HSE06 run on ScInS2 (R3m) finished: volume = 22.8 Å³/atom
PET-OMat-S (machine-learned potential) run on MgZnMo2N4 (P-3m1), -3.6% uniaxial strain along [0001] finished: volume = 9.8 Å³/atom
PBEsol run on theta-Al2Cu, biaxially strained by +1.2% in the (100) plane finished: volume = 14.7 Å³/atom; vs observed: unstrained Al2Cu (I4/mcm): volume 14.96 Å³/atom (diffraction)
PBEsol run on tantalum monophosphide (I41md), biaxially strained by -1.5% in the (100) plane finished: volume = 15.2 Å³/atom
HISS run on HgS (R3m) finished: volume = 25.4 Å³/atom; vs observed: HgS (F-43m): volume 25.05 Å³/atom (diffraction)
PBEsol run on Co3AsO8 (R-3m), under 10 GPa finished: volume = 9.6 Å³/atom
EAM (force field) run on TiCu2Al (Pm-3m) finished: volume = 14.5 Å³/atom; vs observed: TiCu2Al (Fm-3m): volume 13.66 Å³/atom (diffraction)
MACE-MPA-0 (machine-learned potential) run on Ba2BiTaO6 (C2/m), biaxially strained by +1.5% in the (010) plane finished: volume = 16.6 Å³/atom